Simulation summary

Q: What does HSE06 hybrid DFT give for α-MnTe (P63/mmc)?
A: The theoretical E_g is 1.4 eV.
Experimentally, it has a band gap of 1.27 eV.

Task: estimate the HSE06 hybrid DFT result for Ba2SrCaS4 (P2/m).
Answer: theoretical E_g 3.1 eV

Task: estimate the r2SCAN meta-GGA result for AgBiO(AsO4) (C2/c).
Answer: theoretical E_g 0.0 eV

Q: What does HSE06 hybrid DFT give for KHoS2 (R-3m) (remark: 4f levels left out)?
A: The theoretical E_g is 3.2 eV.

Task: estimate the HSE06 hybrid DFT result for CaMg2P2 (P-3m1).
Answer: theoretical E_g 2.1 eV

Task: estimate the HSE06 hybrid DFT result for Rb2InCrBr6 (Fm-3m).
Answer: theoretical E_g 0.7 eV

Q: What does r2SCAN+rVV10 give for C18H9Cl2N3O3 (P-1)?
A: The theoretical E_g is 3.1 eV.

Task: estimate the HSE06 hybrid DFT result for Pt2Te (C2/m).
Answer: theoretical E_g 0.0 eV

Q: What does HSE06 hybrid DFT give for C8H8N2O2 (P-1)?
A: The theoretical E_g is 3.9 eV.

Task: estimate the r2SCAN+rVV10 result for Tl2Ba2USe6 (C2/m).
Answer: theoretical E_g 0.9 eV

Q: What does HSE06 hybrid DFT give for Ca3Co4As4 (I-43m)?
A: The theoretical E_g is 0.0 eV.

Task: estimate the HSE06 hybrid DFT result for C2H3ON5 (P21/m).
Answer: theoretical E_g 5.2 eV